Calculated properties

Sb substituting for Si in 3C-SiC [F-43m] (1 in 27) was studied in TASK, where its computed maximum bandgap in the neighbourhood of the Fermi energy equals 1.908 eV and its computed highest occupied to lowest unoccupied eigenvalue gap equals 0.000 eV. When undoped SiC (β (cubic, diamond-type), F-43m) is measured, the band gap is 2.2 eV.
The point defect Se$_\text{P}$ in Al$_{3}$PAsSb [P3m1] (site fraction 1/4) was studied in HSE06 hybrid DFT (remark: doubtful), where its computed maximum bandgap in the neighbourhood of the Fermi energy equals 0.800 eV, its cell spin magnetic moment equals 0.000 μB and its largest local magnetic moment (spin contribution) equals 0.000 μB.
The neutral point defect V$_\text{P}$ in wurtzite boron monophosphide [P6$_{3}$mc] (48 atoms per supercell) was studied in DFT (PBEsol), where its computed maximum bandgap in the neighbourhood of the Fermi energy equals 0.924 eV and its computed highest occupied to lowest unoccupied eigenvalue gap equals 0.000 eV. In experiments on undoped BP (F-43m), the band gap is 2.0 eV (298 K).
beta-GaAlO3 [C2/m] was studied in r2SCAN0, where its computed maximum bandgap in the neighbourhood of the Fermi energy equals 5.980 eV and its computed highest occupied to lowest unoccupied eigenvalue gap equals 5.980 eV. When GaAlO3 (alloy, R-3c) is measured, the band gap is 6.45 eV (film, XPS energy-loss onset).